DFT results

orthorhombic IrSi by DFT-PBE -> density of states N(E) averaged over approximately E_F ± 0.2 eV 0.365 states/eV per atom
hcp Re [P63/mmc], -2.4% biaxial strain in the (0001) plane by DFT-PBEsol -> density of states N(E) averaged over approximately E_F ± 0.2 eV 0.729 states/eV per atom, average Fermi velocity 5.946 10⁵ m/s, direction-averaged ω_p 8.374 eV, ab-plane unscreened plasma frequency 7.685 eV, free-carrier plasma energy in the c direction 9.605 eV, (ρλ)_avg over directions 5.405 10⁻¹⁶ Ω m²
CdAg2Y [Fm-3m], constrained to the MgAg2Cd lattice by DFT-PBEsol -> density of states N(E) averaged over approximately E_F ± 0.2 eV 0.611 states/eV per atom, average Fermi velocity 5.306 10⁵ m/s
Au2Sc [I4/mmm] by DFT-PBEsol -> density of states N(E) averaged over approximately E_F ± 0.2 eV 0.354 states/eV per atom, average Fermi velocity 5.749 10⁵ m/s, modulus of rigidity (Hill average) 54.07 GPa, E_VRH 143.7 GPa, elastic stiffness c11 168.2 GPa, elastic stiffness c12 131.6 GPa
NbSiAs [P4/nmm], 2 GPa by DFT (LDA) -> density of states N(E) averaged over approximately E_F ± 0.2 eV 0.196 states/eV per atom
B2 NiAl [Pm-3m] by DFT (LDA) -> density of states N(E) averaged over approximately E_F ± 0.2 eV 0.396 states/eV per atom, average Fermi velocity 7.463 10⁵ m/s
Pb [Im-3m] by DFT-r2SCAN -> density of states N(E) averaged over approximately E_F ± 0.2 eV 0.565 states/eV per atom, average Fermi velocity 13.81 10⁵ m/s
hcp Ag [P6_3/mmc], ε = +3% along [1-100], all other strain components zero by DFT-PBEsol -> density of states N(E) averaged over approximately E_F ± 0.2 eV 0.292 states/eV per atom, average Fermi velocity 12.86 10⁵ m/s, direction-averaged ω_p 8.915 eV, (ρλ)_avg over directions 8.482 10⁻¹⁶ Ω m², σ (uniaxial, tension positive) 4.545 GPa; vs experimental value: unstrained Ag (Fm-3m): plasma energy 9 eV (approximate, Drude plasma energy)
α-Ti, biaxially strained by +3% in the (0001) plane by PW91 -> density of states N(E) averaged over approximately E_F ± 0.2 eV 1.149 states/eV per atom, average Fermi velocity 2.555 10⁵ m/s, direction-averaged ω_p 3.847 eV, ab-plane unscreened plasma frequency 3.951 eV, free-carrier plasma energy in the c direction 3.630 eV, (ρλ)_avg over directions 11.85 10⁻¹⁶ Ω m²; vs experimental value: unstrained Ti (P63/mmc): plasma energy 2.52 eV (Drude fit by eye to infrared optical constants)
PbSc3C [Pm-3m] by MS2 -> density of states N(E) averaged over approximately E_F ± 0.2 eV 0.511 states/eV per atom
ordered Hf0.25Zr0.75N [P-6m2] by DFT-PBEsol -> density of states N(E) averaged over approximately E_F ± 0.2 eV 0.292 states/eV per atom, modulus of rigidity (Hill average) 165.2 GPa, E_VRH 411.2 GPa, elastic stiffness c11 517.0 GPa, elastic stiffness c12 147.2 GPa, elastic stiffness c13 133.7 GPa
NiMoWTi [F-43m] by rSCAN -> density of states N(E) averaged over approximately E_F ± 0.2 eV 1.213 states/eV per atom, average Fermi velocity 2.816 10⁵ m/s
Au [Fm-3m], +2% biaxial strain in the (001) plane by DFT-PBE -> density of states N(E) averaged over approximately E_F ± 0.2 eV 0.283 states/eV per atom, average Fermi velocity 13.71 10⁵ m/s, direction-averaged ω_p 8.783 eV, ab-plane unscreened plasma frequency 8.792 eV, free-carrier plasma energy in the c direction 8.765 eV, (ρλ)_avg over directions 8.809 10⁻¹⁶ Ω m²; vs experimental value: unstrained Au (Fm-3m): plasma energy 9.02 eV (Drude fit to measurements, epsilon infinity taken as 1), plasma energy 8.7 eV, plasma energy 9.1 eV (Drude model parameter)
SnTa3 [Pm-3n] by DFT-PBEsol -> density of states N(E) averaged over approximately E_F ± 0.2 eV 1.123 states/eV per atom
MoCu [P4/mmm] by vdW-DF-cx -> density of states N(E) averaged over approximately E_F ± 0.2 eV 0.657 states/eV per atom, average Fermi velocity 5.701 10⁵ m/s
VTaN2 [P-6m2] by DFT-PBEsol -> density of states N(E) averaged over approximately E_F ± 0.2 eV 0.310 states/eV per atom, average Fermi velocity 3.059 10⁵ m/s, modulus of rigidity (Hill average) 209.3 GPa, E_VRH 522.9 GPa, elastic stiffness c11 628.6 GPa, elastic stiffness c12 201.8 GPa
TiAgNiAl [P4mm], on the lattice of TiRuNiAl by DFT-PBE -> density of states N(E) averaged over approximately E_F ± 0.2 eV 0.667 states/eV per atom, average Fermi velocity 3.135 10⁵ m/s
β-LiAl [Fd-3m], -2% biaxial strain in the (001) plane by DFT-r2SCAN -> density of states N(E) averaged over approximately E_F ± 0.2 eV 0.135 states/eV per atom, direction-averaged ω_p 2.713 eV, ab-plane unscreened plasma frequency 2.590 eV, free-carrier plasma energy in the c direction 2.944 eV, (ρλ)_avg over directions 40.23 10⁻¹⁶ Ω m², resistivity–mean free path product in the basal plane 44.70 10⁻¹⁶ Ω m²
tetragonal ZrH2 by DFT (LDA) -> density of states N(E) averaged over approximately E_F ± 0.2 eV 0.195 states/eV per atom, average Fermi velocity 4.522 10⁵ m/s, direction-averaged ω_p 3.746 eV, ab-plane unscreened plasma frequency 3.678 eV, free-carrier plasma energy in the c direction 3.878 eV, (ρλ)_avg over directions 19.15 10⁻¹⁶ Ω m²
L10 CuAu, 9 GPa by DFT-PBEsol -> density of states N(E) averaged over approximately E_F ± 0.2 eV 0.299 states/eV per atom, average Fermi velocity 10.62 10⁵ m/s, modulus of rigidity (Hill average) 46.10 GPa, E_VRH 129.2 GPa, elastic stiffness c11 264.7 GPa, elastic stiffness c12 189.1 GPa; vs experimental value: CuAu (fcc, Fm-3m) at ambient pressure: Young's modulus 102.97 GPa (polycrystal)
W2BSi [P-6m2], constrained to the W2CSi lattice by DFT-PBEsol -> density of states N(E) averaged over approximately E_F ± 0.2 eV 0.676 states/eV per atom, average Fermi velocity 3.656 10⁵ m/s, direction-averaged ω_p 5.056 eV, ab-plane unscreened plasma frequency 4.457 eV, free-carrier plasma energy in the c direction 6.080 eV, (ρλ)_avg over directions 8.491 10⁻¹⁶ Ω m²
Al2LaAs2 [P-3m1] by DFT-PBEsol -> density of states N(E) averaged over approximately E_F ± 0.2 eV 0.586 states/eV per atom, direction-averaged ω_p 5.152 eV, ab-plane unscreened plasma frequency 5.548 eV, free-carrier plasma energy in the c direction 4.252 eV, (ρλ)_avg over directions 11.75 10⁻¹⁶ Ω m², resistivity–mean free path product in the basal plane 10.04 10⁻¹⁶ Ω m²
delta-SnAu, +3% biaxial strain parallel to (11-20), zero out-of-plane strain by DFT-r2SCAN -> density of states N(E) averaged over approximately E_F ± 0.2 eV 0.326 states/eV per atom, average Fermi velocity 11.61 10⁵ m/s, E(ε) − E(0) 22.16 meV/atom, mean in-plane stress σ_∥ (positive = tensile) 4.729 GPa
In2Li3 [R-3m], +4.5% [1-100]/[0001] shear strain by DFT-r2SCAN -> density of states N(E) averaged over approximately E_F ± 0.2 eV 0.202 states/eV per atom, E(ε) − E(0) 2.301 meV/atom, τ 0.926 GPa